Computed values

[PET-OMAD-S (machine-learned potential)] Ge3Si3N8 (space group C2): bulk modulus = 221 GPa
[PBE+D3(BJ)] trigonal Ga₄Te₂SeS (space group P3m1, #156): energy of formation = -0.44 eV per atom
[PBE] orthorhombic NaGe₂N₃ (space group Cmc2₁, #36): lattice constant a = 9.961 Å, lattice constant b = 5.850 Å, lattice constant c = 5.190 Å, density = 4.618 g/cm³, mean distance to the nearest neighbour = 1.933 Å, shortest distance from Ge to its first shell of neighbours = 1.815 Å [experiment: a = 9.866, b = 5.783, c = 5.122 Å (powder, time-of-flight neutron diffraction, on the paper's own axes)]
[SevenNet-l3i5 (machine-learned potential)] Sn2SSe (space group P4/nmm): volume = 26.4 Å³ per atom
[CHGNet 0.3.0 (machine-learned potential)] orthorhombic NbMo₂TiO₈ (space group Immm, #71) (remark: doubtful: it relaxed to a cell whose proportions differ from the given one's by over 8%): bulk modulus = 152 GPa
[HSE06+SOC] wurtzite SnC (space group P63mc): computed band gap = 1.81 eV
[rev-vdW-DF2] GeSb₂SeTe₃, 2D sheet: mean in-plane Young's modulus of the sheet = 75.14 N/m
[LDA] WMoTe4 (space group P-6m2) (remark: doubtful: it includes the strain energy of another functional's geometry): energy of formation = -0.19 eV per atom